First-principles data

Crystal	Symmetry	System	lab value	Theory	Remark	Result
BaSr3O4	#221	biaxial ε∥ = -1%, (001) plane	-	rigid-ion Morse (force field)	-	lowest optical phonon at the zone centre (negative if imaginary) 75.45 cm⁻¹
GaAl5N6	P3m1	-3% uniaxial strain along [0001]	-	PBEsol	-	theoretical band gap 2.88 eV
Mg4S2SeTe	#160	-	-	HSE06	-	formation energy -1.35 eV/atom
cadmium diarsenide	#98	-	-	r2SCAN	-	shear modulus (Hill average) 22.02 GPa; Young's modulus (Hill average) 56.78 GPa; elastic constant C11 52.91 GPa; elastic constant C12 38.94 GPa; elastic constant C13 34.35 GPa; elastic constant C33 92.55 GPa
Mg3ZnO4	#166	-	-	rSCAN	-	theoretical smallest direct gap 4.133 eV
CaMg2Al6C6	#162	-	-	OFR2	-	formation energy -0.22 eV/atom
Ta3W2N5	P-6m2	-	-	HSE06	-	theoretical band gap 0.00 eV
SrMgO2	#129	-	-	DD-RSH-CAM	-	theoretical band gap 6.40 eV
lanthanum diselenide	#71	biaxial ε∥ = +1.5%, (010) plane	-	MACE-MPA-0 (machine-learned potential)	-	energy relative to the unstrained cell 2.716 meV/atom; mean in-plane stress, positive in tension 0.973 GPa
RbCd2BO3BrCl	#146	-	-	HSE06	-	volume 26.9 Å³/atom
KAgTl2O2	#8	-	-	r2SCAN	-	density 7.387 g/cm³; mean distance to the nearest neighbour 2.297 Å; lattice constant b 3.531 Å; lattice constant c 6.507 Å; β of the conventional cell 117.3 °; mean distance from the Ag site to its 3 nearest neighbours 2.610 Å
Pd	Fm-3m	-	-	HSE06	-	density of states within about 0.2 eV of the Fermi level 1.497 states/eV per atom; mean Fermi velocity 3.741 10⁵ m/s
KRb2Ag3Sb2	R-3m	-	-	PET-MAD-S 1.6 (machine-learned potential)	-	formation energy -0.39 eV/atom
AuCu	#59	-	-	PBEsol	-	density of states within about 0.2 eV of the Fermi level 0.268 states/eV per atom; mean Fermi velocity 9.839 10⁵ m/s; Drude plasma energy (mean over directions) 7.705 eV; resistivity times mean free path, ρλ (mean over directions) 9.181 10⁻¹⁶ Ω m²
tetragonal zircon bismuth vanadate	#141	biaxial ε∥ = +2.25%, (001) plane	-	r2SCAN	-	energy relative to the unstrained cell 8.007 meV/atom; mean in-plane stress, positive in tension 3.746 GPa
Lu3ScC2Cl4	#6	-	-	HSE06+D3(BJ)	-	electron effective mass 0.53 m_e
CdHgZn2Te3Se	#8	-	-	HSE06	-	highest zone-centre vibration of the computed cell 180.0 cm⁻¹; energy of mixing from CdHgZn2Se4 and CdHgZn2Te4 in the P-42m structure 12.52 meV/atom
MoNi	#123	-	-	r2SCAN	without LO-TO splitting	highest zone-center phonon 240 cm-1
InSbS3	Cmc21	+1.2% uniaxial strain along [010]	-	HSE06+D3(BJ)	-	lowest optical phonon at the zone centre (negative if imaginary) 33.94 cm⁻¹
Mg2Cu6C	#225	-	-	LDA	-	formation energy 0.16 eV/atom
Zn2C	#194	-	-	HISS	without LO-TO splitting	highest zone-center phonon 476 cm-1
Ti3C2Al	P63/mmc	-	resistivity 39 μΩ cm (polycrystal, 95.3% dense, pressureless sintered), resistivity 99 μΩ cm (ceramic, along c)	PBEsol	-	resistivity from phonons at 300 K (in the basal plane) 11.80 μΩ cm; resistivity from phonons at 300 K (along c) 61.74 μΩ cm; electron-phonon coupling constant λ 0.186; electrons' mean free path at 300 K 12.16 nm
Ba2LaNbO6	#87	under uniaxial strain of -0.8% in the [100] direction	-	HSE06	-	theoretical smallest direct gap 4.718 eV; energy relative to the unstrained cell 0.416 meV/atom; uniaxial stress, positive in tension -1.033 GPa
W	P6/mmm	-	W (Im-3m): volume 15.85 Å³/atom (298 K, diffraction)	MACE-MPA-0 (machine-learned potential)	-	volume 16.7 Å³/atom